Simulation summary

- Hf$_{2}$CuC (P6$_{3}$/mmc): DFT (r2SCAN) volume 15.3 Å³ per atom
- rock-salt zinc oxide (Fm$\bar{3}$m): HSE06+D3(BJ) volume 9.5 Å³ per atom [measured: ZnO (P63mc): volume = 11.90 Å³/atom (293 K, diffraction)]
- Mo2RuIr5Al4 (I4/mmm), -0.8% uniaxial strain along [100]: PET-MAD-S 1.6 (machine-learned potential) volume 13.9 Å³ per atom
- TlAlS$_{2}$ (I$\bar{4}$m2): MACE-MPA-0 (machine-learned potential) volume 23.3 Å³ per atom
- RuPtAgAl (F$\bar{4}$3m): DFT (r2SCAN) volume 14.8 Å³ per atom
- antiperovskite Sr$_{3}$SnO (Pm$\bar{3}$m): hybrid DFT (HSE06) volume 27.3 Å³ per atom
- CdHgZn$_{2}$S$_{4}$ (Cm), at 6 GPa: Stillinger-Weber (force field) volume 20.8 Å³ per atom
- Cd$_{2}$HfSnO$_{6}$ (R3), -1.5% biaxial strain in the (0001) plane: TM volume 12.5 Å³ per atom
- IrCuAl$_{4}$ (C2/m): r²SCAN+SOC volume 14.1 Å³ per atom
- Ca2HgF6 (Immm): DFT (PBEsol) volume 13.6 Å³ per atom
- silver indium selenide (R$\bar{3}$m): DFT (LDA) volume 21.2 Å³ per atom [measured: AgInSe2 (I-42d): volume = 27.27 Å³/atom (diffraction)]
- SnGe5Pb2 (R3m): DFT (PBEsol) volume 28.1 Å³ per atom
- BaRh$_{2}$GaAs (I4mm), +0.5% biaxial strain in the (100) plane: hybrid DFT (HSE06) volume 21.3 Å³ per atom
- VTa$_{3}$Nb$_{2}$C$_{6}$ (P3m1): revTPSS volume 10.8 Å³ per atom
- CaPt$_{2}$BP (I4mm): r²SCAN+rVV10 volume 14.7 Å³ per atom
- BaSrNi2Si2 (P4mm): rev-vdW-DF2 volume 24.4 Å³ per atom
- ScHfMo$_{4}$ (F$\bar{4}$3m), at 5 GPa: r²SCAN+SOC volume 17.5 Å³ per atom
- copper indium telluride (I$\bar{4}$2d): HISS volume 30.2 Å³ per atom [measured: volume = 29.33 Å³/atom (diffraction)]
- In$_{2}$Sc$_{2}$AlN$_{5}$ (R3m): DFT (PBEsol) volume 11.1 Å³ per atom
- K$_{2}$Li$_{2}$SeTe (P4mm): DFT (PBEsol) volume 26.5 Å³ per atom
- Cu2GaAlSeS3 (P1): DFT (r2SCAN) volume 19.2 Å³ per atom
- HfTa$_{2}$Nb$_{2}$ (P$\bar{1}$): PET-OMAD-S (machine-learned potential) volume 18.3 Å³ per atom
- ZnCdAl$_{4}$O$_{8}$ (C2/m): DFT (r2SCAN) volume 10.0 Å³ per atom
- Ga$_{5}$PAs$_{3}$Sb (Imm2): DFT (PBEsol) volume 23.2 Å³ per atom
- In$_{2}$GaAl$_{2}$Sb$_{5}$ (Imm2): r²SCAN+SOC volume 31.5 Å³ per atom
- Mg$_{7}$ZnGe$_{4}$ (P$\bar{4}$3m): DFT (r2SCAN) volume 21.0 Å³ per atom
- epsilon-Bi2O3 (Pccn), -1.5% biaxial strain in the (100) plane: MACE-MPA-0 (machine-learned potential) (remark: doubtful: it relaxed to a cell whose proportions differ from the given one's by over 8%) volume 21.2 Å³ per atom [measured: unstrained Bi2O3 (Pccn): volume = 17.62 Å³/atom (293 K, diffraction)]
- LaCuO$_{2}$ (Pmma): vdW-DF2 volume 17.4 Å³ per atom [measured: LaCuO2 (R-3m): volume = 18.10 Å³/atom (diffraction)]
- B2 PdIn, +0.75% uniaxial strain along [111]: SOGGA volume 17.0 Å³ per atom
- MgCd$_{4}$S$_{2}$Se$_{3}$ (Imm2), -1.5% biaxial strain in the (001) plane: DFT (PBEsol) volume 26.0 Å³ per atom
- Cd$_{3}$Se$_{2}$Te (P3m1), +1.5% biaxial strain in the (0001) plane: rSCAN volume 31.5 Å³ per atom
- B$_{3}$N$_{2}$As (P3m1), at 6 GPa: DFT (r2SCAN) volume 8.1 Å³ per atom